DFT results

La3As2S (Immm) by SevenNet-0 (machine-learned potential) (remark: without LO-TO splitting) -> highest Γ-point phonon frequency 192 1/cm
Cd2HgZn3Se6 (P3m1) by Stillinger-Weber (force field) (remark: without LO-TO splitting) -> highest Γ-point phonon frequency 321 1/cm
A15 Ta3Au (Pm-3n, No. 223), under biaxial strain of +0.5% in the (001) plane by GGA-PBEsol -> cell volume per atom 17.5 A^3/atom; vs experimental value: unstrained Ta3Au (Pm-3n): volume = 17.78 Å³/atom (diffraction)
Cd2MnSe3 (P63mc) by LDA (remark: not the ground state) -> largest on-site spin moment 4.251 μ_B
MgCd2SeTe2 (Cm, No. 8) by r2SCAN-L -> formation energy -0.76 eV atom⁻¹
ZnGa3Ge4 (Imm2) by LDA (remark: doubtful: it includes the strain energy of another functional's geometry) -> formation energy 0.17 eV atom⁻¹
KIrSe2 (R3m) by PET-OMat-S (machine-learned potential) -> cell volume per atom 23.7 A^3/atom
TiNbAl (Imm2) by r²SCAN -> cell volume per atom 16.9 A^3/atom
MgSnN2 (I-42d, No. 122) by GGA-PBEsol -> directionally averaged hole effective mass (harmonic mean) 0.350 m0, polycrystalline shear modulus in the Voigt-Reuss-Hill approximation 59.15 GPa, Hill Young's modulus E_H 153.8 GPa, C11 166.4 GPa, C12 103.0 GPa
Ta2HfC3 (Immm, No. 71) by HSE -> density of electronic states g(E) within roughly 0.2 eV on either side of the Fermi level 0.227 states/eV per atom
Al4NAs2Bi (I-4) by r²SCAN -> lowest optical-branch frequency at the BZ center (negative for an imaginary mode) 93.84 1/cm
AlB2N3 (Cm, No. 8), under biaxial strain of +2% in the (001) plane by rev-vdW-DF2 -> E_strained − E_unstrained 10.66 meV atom⁻¹, average in-plane normal stress (+ tensile, − compressive) 9.597 GPa
Cr3Si (Pm-3n), -1.2% biaxial strain in the (001) plane by GGA-PBEsol -> lowest optical-branch frequency at the BZ center (negative for an imaginary mode) 221.9 1/cm
Hg5S3SeTe (Imm2) by GGA-PBEsol (remark: without LO-TO splitting) -> highest Γ-point phonon frequency 248 1/cm
Sn13C (I-4m2) by rVV10 (remark: doubtful: it includes the strain energy of another functional's geometry) -> formation energy 0.27 eV atom⁻¹
Pb4ZnS4Se (R3m, No. 160) by r²SCAN -> computed E_g 0.77 eV